We ran r²SCAN+D4 on KBO2 (R-3c) and found that its volume is 14.0 Å³/atom. When KBO2 (R-3c) is measured, the volume is 14.37 Å³/atom (diffraction).
We ran r2SCAN meta-GGA on rhombohedral nickel subsulphide and found that its volume is 13.1 Å³/atom. When Ni3S2 (R32) is measured, the volume is 13.50 Å³/atom (diffraction).
When rock-salt YSb (Fm-3m) is calculated with LAK, the isotropic shear modulus is 37.0 GPa, the isotropic Young's modulus is 91.6 GPa, the isotropic Poisson's ratio is 0.238, the elastic constant C11 is 138 GPa, the elastic constant C12 is 18.1 GPa and the elastic constant C13 is 18.1 GPa.
When tephroite (dimanganese silicate) is calculated with DFT (PBE), the elastic constant C33 is 225 GPa, the elastic constant C44 is 37.0 GPa and the elastic constant C66 is 22.8 GPa.
We ran HSE06 hybrid DFT on DyAs (Fm-3m) (on the r2SCAN structure) (remark: 4f levels left out) and found that its calculated band gap is 0.00 eV.
We ran DFT-LDA on tetragonal CuAlTe₂ (copper aluminium ditelluride) (I-42d, No. 122) and found that its lattice constant a is 5.936 Å and its lattice constant c is 11.839 Å. In experiments on it, a = 5.976, c = 11.8 Å (chalcopyrite, 298 K).
We ran optB88-vdW on coulsonite (V₂FeO₄) and found that its isotropic shear modulus is 41.5 GPa, its isotropic Young's modulus is 116 GPa, its isotropic Poisson's ratio is 0.398, its elastic constant C11 is 229 GPa, its elastic constant C12 is 169 GPa and its elastic constant C13 is 169 GPa.
We ran HSE06+D3 on monoclinic Ta₂Rb₃AsS₁₁ (Cc, No. 9) and found that its lattice constant a is 14.285 Å, its lattice constant b is 12.558 Å, its lattice constant c is 9.453 Å and its cell angle β is 99.54 degrees.
We ran rVV10 on alpha-AgGaO2 (R-3m) and found that its bulk modulus is 137 GPa. As measured, it has a bulk modulus of 169 GPa (3-layer polytype, powder, synchrotron XRD to 9.7 GPa).
We ran PBE+D3 on tetragonal Hf₃Ge₂ (P4/mbm, No. 127) and found that its volume is 18.4 Å³/atom.
When CdYb₂S₄ thiospinel is calculated with DFT (PBE) (remark: in its own antiferromagnetic order), the magnetic moment is 0.00 μB/atom.
When rhombohedral titanous fluoride is calculated with vdW-DF3-opt2, the formation energy is -3.46 eV/atom. When it is measured, the formation enthalpy is -1435.5 kJ/mol, or -3.7195 eV/atom (298.15 K).
We ran HSEsol on monoclinic Rb₂Zn₃Se₄O₁₂ (P2₁/c, No. 14) and found that its lattice constant a is 14.029 Å, its lattice constant b is 7.025 Å, its lattice constant c is 14.867 Å and its cell angle β is 94.99 degrees.
When antifluorite Na2Se (Fm-3m) is calculated with revPBE+D3, the volume is 24.8 Å³/atom. Experimentally, Na2Se (Fm-3m) has a volume of 26.31 Å³/atom (diffraction).
We ran optB86b-vdW on Cr2AlC MAX phase (P63/mmc) and found that its volume is 11.0 Å³/atom.
We ran r²SCANh on Zn2Te3O8 (C2/c) and found that its lattice constant a is 12.667 Å, its lattice constant b is 5.180 Å, its lattice constant c is 11.813 Å and its cell angle β is 99.59 degrees. Experimentally, Zn2Te3O8 (C2/c) has a = 12.673 Å (powder X-ray diffraction, on the paper's own axes).